DFT results

In4Ag2Sr3 (C2/m)
functional: DFT-r2SCAN
cell volume per atom: 28.6 A^3/atom

PdAgSe2 (R3m)
functional: DFT-r2SCAN
cell volume per atom: 19.9 A^3/atom

Ga4In2Zn3 (Fmmm)
functional: DFT-r2SCAN
cell volume per atom: 19.1 A^3/atom

UTl2F7 (C2/c)
functional: r2SCAN+U
cell volume per atom: 17.9 A^3/atom

GaInCu (P4_2/mmc)
functional: DFT-r2SCAN
cell volume per atom: 18.4 A^3/atom

Rb3PdBr6 (P21/c)
functional: r2SCAN+rVV10
cell volume per atom: 34.8 A^3/atom

KH2PO4 (I-42d)
functional: DFT-r2SCAN
cell volume per atom: 11.9 A^3/atom
experiment: volume 12.02 Å³/atom (diffraction)

PuThH5 (P4/mmm)
functional: DFT-r2SCAN
cell volume per atom: 11.4 A^3/atom

Ga2NbTa3B2 (P3m1)
functional: DFT-r2SCAN
cell volume per atom: 14.9 A^3/atom

FeSrF5 (C2/c)
functional: r2SCAN+U
cell volume per atom: 16.1 A^3/atom
experiment: FeSrF5 (P21/c): volume 13.46 Å³/atom (diffraction)

Zn2Ir3MgY3 (Amm2)
functional: DFT-r2SCAN
cell volume per atom: 19.4 A^3/atom

LuRbPo2 (R-3m)
functional: r2SCAN+rVV10
cell volume per atom: 38.0 A^3/atom

K2Se2 (P-62m)
functional: r2SCAN+rVV10
cell volume per atom: 33.8 A^3/atom

SnTi2Hf (Cmcm)
functional: DFT-r2SCAN
cell volume per atom: 19.8 A^3/atom

Zn4Rh5Nb (P4/mmm)
functional: DFT-r2SCAN
cell volume per atom: 13.9 A^3/atom

In9Zr2 (P-3m1)
functional: DFT-r2SCAN
cell volume per atom: 24.1 A^3/atom